Calculated properties

| compound | symmetry | system | method | remark | result | expt. |
|---|---|---|---|---|---|---|
| ordered GaP0.2As0.8 | R3m, No. 160 | point defect Si_P, 1 in 4 | GGA-PBEsol | - | computed widest DOS gap near the Fermi level E_F 0.590 eV; computed occupied-unoccupied gap 0.000 eV | undoped GaP0.2As0.8 (alloy, F-43m): band gap 1.62 eV (300 K) |
| ordered PbS0.2Se0.4Te0.4(010) surface | R3m, No. 160 | 4.4 Å film | GGA-PBEsol | - | electron affinity 3.40 eV | - |
| MgZn3O4 | Amm2 | neutral Mg-on-Zn antisite (site 1 of 2), 32-atom cell, from the pure elements | LDA | doubtful: it includes the strain energy of another functional's geometry | formation energy E_f -2.14 eV | - |
| wurtzite ZnS(11-20) surface | P6_3mc, No. 186 | 9.5 Å film | LDA | doubtful: it includes the strain energy of another functional's geometry | specific surface energy 0.60 J m-2 | - |
| rutile-type CrO2(001) surface | - | 7.2 Å film | GGA-PBEsol | - | WF 5.95 eV | - |
| C40 TaSi2 | - | - | PET-MAD-S 1.6 (machine-learned potential) | - | average volume per atom 14.2 A^3/atom | volume 14.47 Å³/atom (diffraction) |
| ordered AlP0.2As0.6Sb0.2(010) surface | Cm, No. 8 | 8.1 Å film | LDA | - | electron affinity 4.23 eV | - |
| tetragonal rutile VO2 | - | - | GGA-PBE | - | a-axis lattice constant 4.588 Å; c 2.843 Å; density 4.603 g/cm3; average nearest-neighbour interatomic distance 1.925 Å; mean V–neighbor distance (6 nearest neighbors) 1.932 Å | a = 4.549 Å (tetragonal), density 4.67 g/cm³ (rutile) |